DFT results

formula, symmetry, case, functional, remark, result, measured
Ag2HgSnSe3S, Cm, -, r2SCAN meta-GGA, -, mean bond length at the S site for 4-fold coordination 2.524 angstrom; mean bond length at the Se site for 4-fold coordination 2.640 angstrom, -
Mg2NiCu3, R-3m, -, DFT (PBEsol), without LO-TO splitting, maximum zone-center phonon frequency (no LO-TO splitting) 327 cm^-1, -
A-type Y2O3, P-3m1, +0.8% biaxial strain in the (0001) plane, r2SCAN meta-GGA, -, static dielectric constant ε0 19.4, unstrained Y2O3 (Ia-3): static permittivity 15 (approximate value)
NiAs-type titanium monoselenide, -, "biaxial ε∥ = -2%, (11-20) plane", r2SCAN+rVV10, -, density of states within about 0.2 eV of the Fermi energy 0.590 states/eV per atom; strain energy 9.338 meV/atom; average of the two in-plane principal stresses (tension taken as positive) -4.425 GPa, -
CdY3C, Pm-3m, -, HISS, -, density of states within about 0.2 eV of the Fermi energy 0.953 states/eV per atom, -
BaPbS2, Pm, keeping the BaSnS2 lattice, HSE06 hybrid DFT, -, theoretical energy band gap 1.91 eV, -
BaSrPtGa, R3m, -, DFT (PBEsol), doubtful: two programs disagree under PBEsol, out-of-plane (c-axis) ρλ product 27.51 10⁻¹⁶ Ω m², -
tungsten(VI) oxide, P-421m, "biaxial ε∥ = -0.75%, (100) plane", HSE06 hybrid DFT, -, theoretical Eg (direct) 2.739 eV; strain energy -0.163 meV/atom; average of the two in-plane principal stresses (tension taken as positive) 0.039 GPa, "unstrained WO3 (P21/c): smallest direct gap 3.5 eV (direct optical gap, photoelectrochemical)"
Nb3Ru4Cu, I4/mmm, -, SevenNet-l3i5 (machine-learned potential), -, volume per atom 15.4 Å^3/atom, -
GaAl4P5, I-4m2, -, GFN1-xTB (tight binding), -, Hill shear modulus 37.41 GPa; isotropic Young's modulus in the Voigt–Reuss–Hill (VRH) scheme 94.60 GPa; elastic tensor component C11 124.2 GPa; elastic tensor component C12 27.08 GPa; elastic tensor component C13 49.99 GPa; elastic tensor component C33 99.96 GPa, -
Ta2NbN3, P-62c, -, HSE06 hybrid DFT, doubtful: it includes the strain energy of another functional's geometry, E_f -1.30 eV atom⁻¹, -
Co3Si, Fm-3m, -, PBEsol+DMFT, -, long-time d-shell moment in the paramagnet (maximum over sites) 1.650 Bohr magnetons; max. instantaneous d moment 1.870 Bohr magnetons; mass enhancement m*/m 4.487, -
ZrCrN, P4/nmm, -, SCAN, -, E_f -1.23 eV atom⁻¹, -
Al2TeSe4, I4/m, pressure: 0.5 GPa, PET-OMat-S (machine-learned potential), -, volume per atom 27.7 Å^3/atom, -
NbW2C, Cmcm, -, DFT (PBEsol), without LO-TO splitting, maximum zone-center phonon frequency (no LO-TO splitting) 538 cm^-1, -
Ti3TaN, Pm-3m, -, HISS+SOC, -, volume per atom 14.2 Å^3/atom, -
KTlIn2Cl4, P2/m, -, r2SCAN meta-GGA, -, volume per atom 32.5 Å^3/atom, -
BaSrS2O6, R-3, -, r2SCAN+D4, -, theoretical Eg (direct) 5.165 eV, -
D019 WCo3, -, -, PET-OMat-S (machine-learned potential), -, softest optical mode frequency at q = 0 (negative if unstable) 109.6 cm^-1, -
cubic zinc telluride, -, +0.5% uniaxial deformation along [111], bond-order (force field), -, volume per atom 27.4 Å^3/atom, unstrained ZnTe (F-43m): volume 28.08 Å³/atom (diffraction)
Mg2GaBiO6, R3, -, LMBJ, -, theoretical energy band gap 2.70 eV, -
B5N4Sb, I-4, -, r2SCAN meta-GGA, -, calculated density 4.797 g/cc; average nearest-neighbor distance 1.658 angstrom; unit-cell parameter a 6.345 angstrom; lattice constant c 3.986 angstrom; average Sb-site bond length (4 nearest neighbors) 2.056 angstrom, -
MnPtBr6, R-3, -, vdW-DF-cx, -, E_f -0.86 eV atom⁻¹, -
BeGeSb2, I-42d, -, r2SCAN meta-GGA, -, theoretical Eg (direct) 0.616 eV, -
Ag2GeSe2Te, Cmc21, -, PET-OMat-S (machine-learned potential), -, E_f -0.16 eV atom⁻¹, -
MgHg3Te4, P-4m2, -, r2SCAN meta-GGA, -, unit-cell parameter a 4.642 angstrom; lattice constant c 13.01 angstrom; calculated density 6.730 g/cc; average nearest-neighbor distance 2.826 angstrom, -
rhombohedral BTO, -, pressure: 5 GPa, DFT (PBEsol), -, elastic tensor component C11 320.1 GPa; elastic tensor component C12 105.6 GPa; elastic tensor component C13 74.47 GPa; elastic tensor component C33 315.5 GPa; elastic tensor component C44 66.79 GPa, -
rhombohedral nickel carbide, -, +2.4% biaxial (0001) strain at constant perpendicular cell length, r2SCAN meta-GGA, without LO-TO splitting, maximum zone-center phonon frequency (no LO-TO splitting) 658 cm^-1, -
InGaAlBP4, I-4, -, RPA@r2SCAN, -, E_f -0.40 eV atom⁻¹, -
LaAgZn2, Fm-3m, -, r2SCAN meta-GGA, -, density of states within about 0.2 eV of the Fermi energy 0.402 states/eV per atom; mean Fermi speed 4.902 10⁵ m/s; directionally averaged bare plasma frequency 3.487 eV; orientation-averaged ρλ product 22.67 10⁻¹⁶ Ω m², -
zinc gallium selenide, I-42m, keeping the ZnIn2Se4 lattice, DFT (PBEsol), -, theoretical Eg (direct) 0.702 eV, "unstrained ZnGa2Se4 (defective stannite, I-42m): band gap 2.44 eV (single crystal, 0 K, temperature-dependent optical absorption)"
LiScCuAl, F-43m, keeping the LiScAuAl lattice, r2SCAN meta-GGA, -, density of states within about 0.2 eV of the Fermi energy 0.158 states/eV per atom; mean Fermi speed 3.273 10⁵ m/s, -